Calculated properties

Formula	Symmetry	System	Theory	Result	experiment
RbCuHfSe2S	Cmcm	at 300 K	DFT (r2SCAN)	phonon frequency at which cumulative κ_lat reaches 50% of the total 47 cm⁻¹; phonon frequency at which cumulative κ_lat reaches 90% of the total 119 cm⁻¹	-
Ba2SiP2	P21/c	-	r²SCAN+rVV10	ΔEf -1.1 eV atom⁻¹	-
gupeiite (triiron silicide)	-	-	DFT (r2SCAN)	maximum phonon wavenumber 358 cm⁻¹; average phonon wavenumber 235 cm⁻¹; ΘD from the first moment of the phonon DOS 451 K; maximum phonon gap 0 cm⁻¹; E_ZPE 43.7 meV/atom; isochoric specific heat capacity (298 K) 0.454 J g⁻¹ K⁻¹	Debye temperature 501 K (from elastic constants at 0 K)
MnCrSb2O8	Cmmm	at 300 K	r²SCAN+U	median vg of heat-carrying phonons along the direction of lowest κ 2.7 km/s; median phonon scattering time for heat-carrying modes in the direction of poorest heat conduction 14 ps	-